Simulation summary

We ran DFT (r2SCAN) on wurtz-stannite CZSiS and found that its calculated least direct gap is 1.79 eV. In experiments on it, the smallest direct gap is 3.32 eV (wurtz-stannite, 300 K). We ran hybrid DFT (HSE06) on Sc2GeTe4 (space group C2/m) and found that its calculated least direct gap is 1.24 eV. When LaTeCl (space group P4/nmm) is calculated with HSE06+D3, the calculated least direct gap is 1.04 eV, the density is 6.17 g/cm³ and the energy above competing phases is -26 meV/atom. We ran hybrid DFT (HSE06) on rock-salt SrO (space group Fm-3m) and found that its calculated least direct gap is 4.88 eV and its calculated band gap with spin-orbit coupling is 4.77 eV. In experiments on it, the smallest direct gap is 5.79 eV (NaCl type, single crystal, 2 K, direct gap at X point) and the band gap is 5.7 eV.